Compound	Symmetry	Case	Theory	Remark	Result	experimental value
Rb2CuF5	P4/mmm	neutral Cu interstitial, 32-atom cell	PBEsol+DMFT	-	largest long-lived d-shell local moment in the paramagnetic state 1.844 μ_B; highest instantaneous on-site magnetic moment of the d electrons 1.881 μ_B	-
CoAg2Al2	I4mm	(100) surface plane, thickness t = 11.8 Å	PBEsol	-	workfunction 4.38 eV	-
Ca2Pd6Sb3	P-62m	(10-10) surface plane, thickness t = 19.7 Å	HSE06	doubtful: it includes the strain energy of another functional's geometry	γ_surf 0.70 J/m^2	-
MgRuAs	Pnma	O_i⁰, 24-atom simulation cell	r2SCAN-L	-	density of states within about 0.4 eV of the Fermi energy 0.424 states/eV per atom	-
FeCo6Ge	P-6m2	H_i⁰, 24-atom simulation cell	TASK	-	density of states within about 0.4 eV of the Fermi energy 0.853 states/eV per atom; spin polarization near E_F -73.16 %; total spin magnetic moment of the cell 39.4 μ_B; maximum site-projected spin moment 2.984 μ_B	-
BaMoSbO6	P312	(11-20) surface plane, thickness t = 8.1 Å	r2SCAN	-	γ_surf 0.55 J/m^2	-
InGa4Al3Sb8	Cm	As_Sb (site 2 of 8), 1/24 substitution	PET-OMat-S (machine-learned potential)	-	substitution energy -0.47 eV	-
Sn2Si7C3	Cm	-	HSE06	-	calculated E_gap 0.00 eV	-
CuZn8	I4/mmm	(100) surface, 8.0 Å film	PET-MAD-S 1.6 (machine-learned potential)	-	γ_surf 0.96 J/m^2	-
Hf2W2C3	P-1	-	PET-OMAD-S (machine-learned potential)	-	atomic volume 12.5 Å3/atom	-
Ca4BiTe2Br	I4/mmm	(100) surface plane, thickness t = 9.4 Å	HSE06	-	average nearest-neighbour interatomic distance 3.103 angstrom; distance between the top and bottom atomic planes of the slab 6.564 angstrom; shortest interatomic distance d_min 3.014 angstrom	-
ZrV6Sn4	C2/m	neutral N interstitial, 33-atom cell	r2SCAN	-	density of states within about 0.4 eV of the Fermi energy 0.617 states/eV per atom	-
Y8Si3Te3Se	R-3m	neutral Se interstitial, 30-atom cell, from the pure elements	r2SCAN	-	formation energy E_f -5.09 eV	-
Mg6CuGaO8	P4/mmm	Cu_Mg⁰ (site 1 of 3), 32-atom supercell, referenced to the pure elements	r2SCAN	-	formation energy E_f 4.17 eV	-
Pt2In3	P-3m1	Ta substituting for In (6-fold site), 1 in 18	PBEsol	-	density of states within about 0.4 eV of the Fermi energy 0.318 states/eV per atom	-
Mn3Fe2Co	-	(010)-oriented film, slab thickness of about 8 Å, indexed in the ordered cell, Mn atoms nearest the surface replaced with Pt	PBEsol	doubtful	average nearest-neighbour interatomic distance 2.366 angstrom; distance between the outermost atomic planes 6.853 angstrom; shortest interatomic distance between a substituted site and the remainder of the film 2.493 angstrom	-
Mn3Fe3Ni4	P4/mmm	(110) surface plane, thickness t = 5.2 Å	r2SCAN	-	workfunction 4.44 eV	-
wolframite-type GaTaO4	-	Al_Ta, 1/4 substitution	HSE06	doubtful: it includes the strain energy of another functional's geometry	substitution energy 5.27 eV	-
Ba7Sb4O	C2/m	V_Sb⁰ (7-fold site), 36-atom supercell, referenced to the pure elements	LDA	doubtful: it includes the strain energy of another functional's geometry	formation energy E_f 4.67 eV	-
ordered VSe0.25S0.75	Pm	-	PET-OMat-S (machine-learned potential)	-	atomic volume 14.2 Å3/atom	-
Al5P2AsSb2	Cm	V_P⁰ (site 1 of 2), 30-atom supercell, referenced to the pure elements	r2SCAN+D3(BJ)	doubtful: it includes the strain energy of another functional's geometry	formation energy E_f 4.27 eV	-
Nb4VMn5	P4/mmm	-	r2SCAN	-	atomic volume 13.7 Å3/atom	-
Ti2MoC3	Pnma	(001) surface, 13.7 Å film	r2SCAN	-	density of states within about 0.2 eV of the Fermi energy 0.343 states/eV per atom	-
BaIrNiAs2	I-4m2	V_Ba⁰, 25-atom simulation cell	r2SCAN	-	mean outward relaxation of the nearest neighbours around the defect -0.026 angstrom; greatest distance moved by any host atom 0.214 angstrom	-
FeNi6	I4/mmm	(100) surface plane, thickness t = 3.7 Å	r2SCAN	doubtful	net magnetization 1.20 μ_B/atom	-
Li3LaAs2	-	(10-10)-oriented film, thickness t ≈ 11 Å	PBEsol	-	E_vac − E_CBM 3.62 eV	-
RuO2	P42/mnm	Se substituting for O, 1 in 16	HSEsol	-	density of states within about 0.4 eV of the Fermi energy 0.288 states/eV per atom	-
Zn3BPO7	Cm	-	r2SCAN	-	a-axis length 9.745 angstrom; b lattice parameter 12.74 angstrom; c lattice constant 4.896 angstrom; D_calc 4.410 g/cc; average nearest-neighbour interatomic distance 1.601 angstrom; β (conventional cell) 119.9 degrees	a = 9.725, b = 12.72, c = 4.874 Å (single crystal, single-crystal X-ray diffraction, on the paper's own axes), density 4.442 g/cm³ (monoclinic, calculated from X-ray cell)
ZrAl2Si	I4/mmm	-	PET-OMat-S (machine-learned potential)	-	formation enthalpy -0.46 eV atom⁻¹	-
ScZrP2	R-3m	-	OFR2	-	density of states within about 0.4 eV of the Fermi energy 0.371 states/eV per atom	-
Hf4Co7Ge6	Im-3m	Pt_Ge, 1/12 substitution	HSE06	doubtful: it includes the strain energy of another functional's geometry	substitution energy 0.27 eV	-
Fe2Pd4Ni5	C2/m	-	r2SCAN+rVV10	-	density of states within about 0.4 eV of the Fermi energy 0.766 states/eV per atom; spin polarization near E_F -62.86 %; maximum site-projected spin moment 3.281 μ_B	-